{"compound": "monoclinic Pt3Fe", "space_group": "C2/m, monoclinic", "method": "DFT-PBEsol", "magnetization M [μ_B/atom]": 0.94, "experimental value": "Fe0.25Pt0.75 (alloy, Fm-3m): saturation moment per atom = 0.94 μB (4.2 K, magnetization)"}